ordered Mg$_{0.5}$Zn$_{0.5}$O in Pmn2$_{1}$, No. 31 (biaxial ε$_{∥}$ = +0.8%, (001) plane) was studied in DFT (PBE), where its volume equals 12.4 Å³/atom.
Cs2AuSbCl6 in P4/mmm was studied in DFT (PBEsol), where its volume equals 30.2 Å³/atom.
HgZnS2 in P3m1 (-0.8% uniaxial strain along [0001]) was studied in PET-MAD-S 1.6 (machine-learned potential), where its volume equals 22.6 Å³/atom.
Within AM05, Li3N in P6/mmm (+0.5% biaxial strain in the (0001) plane) is found to have a volume of 11.5 Å³/atom. Experimentally, unstrained Li3N (P6/mmm) has a volume of 11.36 Å³/atom (diffraction).
Within PBE+D3(BJ), BiSb$_{3}$Se$_{6}$ in R3m, No. 160 (biaxial ε$_{∥}$ = -1.5%, (0001) plane) is found to have a volume of 26.3 Å³/atom.
Within MEAM (force field), Si3C in P3m1 (at 4.5 GPa) (remark: doubtful: it relaxed to a cell whose proportions differ from the given one's by over 8%) is found to have a volume of 14.5 Å³/atom.
PbZrO$_{2}$Se in P4/mmm, No. 123 was studied in DFT (PBEsol), where its volume equals 18.6 Å³/atom.
Within DFT-LDA, ZrNi$_{4}$Zn in F$\bar{4}$3m, No. 216 (-0.8% strain applied along the [001] axis) is found to have a volume of 12.0 Å³/atom.